Cd2Ge2AsP3 (C2), interstitial Se
functional: r²SCAN, against HSE06's band edges
donor CTL below the CB minimum: 1.27 eV
deepest defect level measured from the nearest band edge: 0.07 eV

phoenicochroite (Pb<sub>2</sub>CrO<sub>5</sub>)
functional: r2SCAN meta-GGA
V/N: 16.2 A^3/atom
experiment: volume = 16.09 Å³/atom (diffraction)

ε-TaN (P-62m, No. 189), (10-11) slab
functional: r²SCAN+rVV10
vacuum work function: 4.09 eV
experiment: TaN (phase not stated): work function = 4.3 eV (film, approximate, gate metal)

Ag2ZrTe3 (C2/m)
functional: HSE06 hybrid DFT
calculated energy band gap: 0.89 eV

Pd-Ag-Au compound Pd<sub>2</sub>AgAu (R3m, No. 160)
functional: r2SCAN meta-GGA
shear modulus μ: 45 GPa
modulus of elasticity: 122 GPa

Hf-Mo-Tl compound Hf<sub>2</sub>MoTl (Fm-3m, No. 225)
functional: r2SCAN meta-GGA
crystal density: 13.70 g cm⁻³
decomposition energy ΔE<sub>d</sub> (compound minus competing phases): 174 meV per atom
cohesive energy (E<sub>coh</sub>): 5.06 eV per atom
D(E<sub>F</sub>): 0.50 per eV per atom

ordered KTe<sub>0.5</sub>Se<sub>1.5</sub> (P2<sub>1</sub>/c, No. 14), neutral Se vacancy (V<sub>Se</sub>), under selenium-rich conditions
functional: r2SCAN meta-GGA
defect formation enthalpy ΔH<sub>f</sub>: 0.82 eV

ordered HgTe<sub>0.5</sub>S<sub>0.5</sub> (R3m, No. 160), neutral Hg vacancy (V<sub>Hg</sub>), under mercury-rich conditions
functional: r²SCAN+rVV10
defect formation enthalpy ΔH<sub>f</sub>: 0.87 eV

double perovskite Sr<sub>2</sub>ScTaO<sub>6</sub> (P2<sub>1</sub>/c, No. 14)
functional: r2SCAN meta-GGA
magnetic moment: 0.00 μB/atom

BaZnO2 (Cmcm)
functional: r²SCAN+rVV10
calculated minimum direct energy gap: 2.83 eV

Cs2NiAs2 (Cmcm)
functional: r²SCAN+rVV10
V/N: 31.2 A^3/atom

magnesium tungsten nitride (Mg<sub>3</sub>WN<sub>4</sub>) (Pmn2<sub>1</sub>, No. 31)
functional: r²SCAN+rVV10
V/N: 12.8 A^3/atom